DFT results

Compound & Symmetry & System & experimental value & Functional & Bulk modulus [GPa] \\
\hline
Ba4As2Te & Pnma, No. 62 & - & - & r2SCAN+rVV10 & 28 \\
CoRuSi2 & P21, No. 4 & - & - & r2SCAN & 221 \\
Y2CuFeO5 & Pnma, No. 62 & - & - & r2SCAN+U & 140 \\
ZrAsSe & Immm & - & - & r2SCAN+D4 & 102 \\
Cu6B12O25 & C2, No. 5 & - & - & r2SCAN+U & 191 \\
MnScMoO4 & Imma, No. 74 & - & - & r2SCAN+U & 158 \\
V2CrH6 & Immm, No. 71 & - & - & r2SCAN & 108 \\
Ca2(BO3)F & Pnma, No. 62 & - & - & r2SCAN & 83 \\
MgVO2 & R-3m, No. 166 & - & - & r2SCAN & 178 \\
NaAgPdSe2 & Cmc21, No. 36 & - & - & r2SCAN+rVV10 & 55 \\
Cs2SiH6 & Fm-3m & - & - & r2SCAN & 18 \\
Sr2CaPbO & P4/mmm, No. 123 & - & - & r2SCAN+rVV10 & 52 \\
Rb7Cu6O13 & Cmcm, No. 63 & - & - & r2SCAN+U & 27 \\
MgCr2Te4 & Fd-3m, No. 227 & - & - & r2SCAN+rVV10 & 55 \\
CaZn3O4 & Cm, No. 8 & - & - & r2SCAN & 123 \\
Ca2ScSbO6 & P21/c & - & - & r2SCAN & 163 \\
WMo4ReC6 & P-62m, No. 189 & - & - & r2SCAN & 386 \\
ZnSnP2 & P-42c, No. 112 & - & ZnSnP2 (chalcopyrite, I-42d): bulk modulus 69.4 GPa (298 K) & r2SCAN & 74 \\
SrYCuFeO5 & P4mm, No. 99 & - & - & r2SCAN+U & 130 \\
CuFeGaRhO5 & P3m1, No. 156 & - & - & r2SCAN+U+rVV10 & 198 \\
Nb3V3S8 & Pmm2, No. 25 & - & - & r2SCAN+rVV10 & 100 \\
NiPd11Tl4H3 & P4/mmm, No. 123 & - & - & r2SCAN & 147 \\
Cr2ZrGeS6 & Fdd2, No. 43 & - & - & r2SCAN+rVV10 & 60 \\
FeB & Cmcm, No. 63 & - & FeB (Pnma): bulk modulus 248 GPa (powder, X-ray diffraction in a diamond anvil cell to 24 GPa) & r2SCAN & 256 \\
Li5NiO4 & Pmmn & - & - & r2SCAN+U & 84 \\
Na4Mg4Pb3 & C2/m & - & - & r2SCAN & 25 \\
Cu2AgSn & Pmmn, No. 59 & - & - & r2SCAN & 109 \\
Mn2PdPt & Cmmm & - & - & r2SCAN & 163 \\
Zr2WCrB2N2 & Amm2 & no spin & - & r2SCAN & 291 \\
Sb2As2Se3 & R-3m & - & - & r2SCAN+D4 & 37 \\
Na2CoSn5 & I-42d, No. 122 & - & - & r2SCAN & 42 \\
Fr4Sr3CaBi4 & P-42m, No. 111 & - & - & r2SCAN+rVV10 & 16 \\